compound & symmetry & case & method & remark & result & observed \\
\hline
CsCl-type FeAl & - & - & PBEsol & - & density of states within about 0.4 eV of the Fermi level 1.161 states/eV per atom; spin polarisation near the Fermi level -57.93 %; largest spin moment on one atom 0.706 μB & ordered moment = 0 μB (for Fe) \\
Nb$_{2}$Cr$_{3}$Al & No. 166 & neutral Al on the Cr site, 24 atoms/cell & PBEsol & - & density of states within about 0.4 eV of the Fermi level 0.724 states/eV per atom & - \\
Zr$_{2}$NbPt$_{9}$ & No. 123 & neutral Nb on the Pt site (site 2 of 4), 24 atoms/cell & r2SCAN & - & density of states within about 0.4 eV of the Fermi level 0.532 states/eV per atom & - \\
CoPt$_{3}$ & No. 221 & Ti atom occupying a Pt lattice site, 1 out of 24 & AM05 & - & density of states within about 0.4 eV of the Fermi level 1.317 states/eV per atom; spin polarisation near the Fermi level -49.14 %; largest spin moment on one atom 1.886 μB & - \\
Y$_{4}$GeBi$_{2}$Te & No. 10 & - & r2SCAN & - & density of states within about 0.4 eV of the Fermi level 0.180 states/eV per atom & - \\
Zr$_{4}$Ti$_{3}$N$_{7}$ & No. 2 & - & r2SCAN+SOC & - & density of states within about 0.4 eV of the Fermi level 0.377 states/eV per atom & - \\
Mg$_{3}$GaSn$_{4}$ & No. 47 & - & r2SCAN+SOC & doubtful & density of states within about 0.4 eV of the Fermi level 0.364 states/eV per atom & - \\
rock-salt InAs & No. 225 & Pb atom occupying an In lattice site, 1 out of 16 & LDA & - & density of states within about 0.4 eV of the Fermi level 0.528 states/eV per atom & - \\
PtSeTe & No. 156 & - & rev-vdW-DF2 & - & density of states within about 0.4 eV of the Fermi level 0.357 states/eV per atom & - \\
Sr$_{6}$In$_{2}$NF & No. 225 & Ga atom occupying an In lattice site, 1 out of 8 & PBEsol & - & density of states within about 0.4 eV of the Fermi level 0.645 states/eV per atom & - \\
Sn2Ge3 & C2/m & Sb substituting for Ge (site 2 of 3), 1 in 18 & SOGGA11 & - & density of states within about 0.4 eV of the Fermi level 0.222 states/eV per atom & - \\
Cr$_{2}$Ru & No. 227 & neutral Ru vacancy, 24 atoms/cell & HSE06 & - & density of states within about 0.4 eV of the Fermi level 0.584 states/eV per atom & - \\
Sc$_{2}$Ti$_{2}$Sn$_{2}$O & No. 139 & - & TM & - & density of states within about 0.4 eV of the Fermi level 0.847 states/eV per atom & - \\
La$_{8}$SbP$_{3}$Te$_{4}$ & No. 166 & neutral Sb on the Te site (site 2 of 2), 32 atoms/cell & mBEEF & - & density of states within about 0.4 eV of the Fermi level 0.426 states/eV per atom & - \\
L12 TiPd$_{3}$ & - & - & rVV10 & doubtful: the average over energy may be far from the value at the Fermi level itself, and can even change the other way & density of states within about 0.4 eV of the Fermi level 0.934 states/eV per atom & - \\
Ti2GaC & R-3m & neutral Ga vacancy, 64-atom cell & HSE06 & - & density of states within about 0.4 eV of the Fermi level 0.286 states/eV per atom & - \\